Calculations on CdMg2S2Se in Imm2 with PET-OMat-S (machine-learned potential) yield an enthalpy of formation of -1.12 eV per atom.
Calculations on KTiO3 in C2/m with PBEsol (remark: without LO-TO splitting) yield a highest-frequency Γ mode without LO–TO splitting of 909 cm⁻¹.
With r2SCAN, we obtain for ZrNiCuAl in P-6m2 a bulk resistivity at room temperature of 50.0 μΩ·cm.
Calculations on TaV3Pt4Al4 in P-43m with BEEF-vdW yield a polycrystalline transverse sound velocity of 2.514 km s⁻¹ and a θD from the mean sound velocity of 322.8 K.
With SevenNet-0 (machine-learned potential), we obtain for NaAgPtBr6 in P312 an enthalpy of formation of -0.69 eV per atom.
Calculations on SnPt2S4Se2 in P3m1 with r²SCAN+rVV10 (remark: doubtful: it includes the strain energy of another functional's geometry) yield an enthalpy of formation of -0.48 eV per atom.
Calculations on HfSnSe4 in P2/m with r²SCAN+D3(BJ) yield a density of states within about 0.4 eV of the Fermi energy of 0.208 states/eV per atom and an energy relative to the composition-weighted average of SnSe2 and HfSe2 in their P-3m1 forms of 56.27 meV per atom.
Calculations on Nb3C2 in P-3m1 with r2SCAN yield a mass density of 7.684 g/cm^3, an average nearest-neighbor distance ⟨dNN⟩ of 2.174 Å, an a-axis length of 3.165 Å, a cell parameter along the c axis of 7.539 Å and an average distance from the Nb site to its first coordination shell of 2.207 Å.
Calculations on TaRh2B4 in Immm with HSE06 yield a density of states within about 0.2 eV of the Fermi energy of 0.173 states/eV per atom.
With EAM (force field), we obtain for TiTa4Mo in C2/m a softest optical mode frequency at q = 0 (negative if unstable) of 80.55 cm⁻¹.
With PBEsol, we obtain for LaCuO3 in Ama2 a cell volume per atom of 13.6 Å3/atom. Experimentally, LaCuO3 (P4/mmm) has a volume of 11.59 Å³/atom (diffraction).
With LDA, we obtain for AlSiCN in P3m1 a cell volume per atom of 10.2 Å3/atom.
Calculations on Ba2Te2SeS3 in Fmm2 with PET-OMAD-S (machine-learned potential) yield a cell volume per atom of 28.1 Å3/atom.
Calculations on Rb5InC2O6F2 in Pm with PBEsol yield an enthalpy of formation of -1.88 eV per atom.
With PET-OMat-S (machine-learned potential), we obtain for Y3Pd2Al in P4/mmm an enthalpy of formation of -0.73 eV per atom.
With PBEsol, we obtain for Mg2ZnAsClI2 in Pm a static relative permittivity of 8.2.
Calculations on MgIn3Ga2O8 in Imm2 with MACE-MPA-0 (machine-learned potential) yield a bulk elastic modulus of 130 GPa.
Calculations on BSbO4 in F-43m with MS0 yield a cell volume per atom of 18.3 Å3/atom.
With LDA, we obtain for LaAs2O4Br in P4/mmm (remark: without LO-TO splitting) a highest-frequency Γ mode without LO–TO splitting of 537 cm⁻¹.
With evGW0@r²SCAN, we obtain for Al4GaP4As in Imm2 a calculated E_gap of 2.35 eV.
With LDA, we obtain for NbPt3S8 in P-3m1 (remark: doubtful: it relaxed to a cell whose proportions differ from the given one's by over 8%) an enthalpy of formation of -0.58 eV per atom.
With PBEsol, we obtain for SrAuAl3 in I4mm a softest optical mode frequency at q = 0 (negative if unstable) of 93.38 cm⁻¹, a basal-plane resistivity due to electron-phonon scattering at 300 K of 12.80 μΩ·cm, a 300 K lattice-scattering resistivity along c of 13.86 μΩ·cm, an electron-phonon interaction constant lambda of 0.342 and an electronic mean free path at T = 300 K of 10.80 nm.
With CHGNet 0.3.0 (machine-learned potential), we obtain for AlAs (uniaxial strain ∥ [110]: -1.5%) a strain energy of 0.361 meV per atom and a uniaxial stress (+ tensile, − compressive) of -0.157 GPa.
Calculations on Nb3CN2 in Amm2 with HSE06 yield a density of states within about 0.2 eV of the Fermi energy of 0.172 states/eV per atom.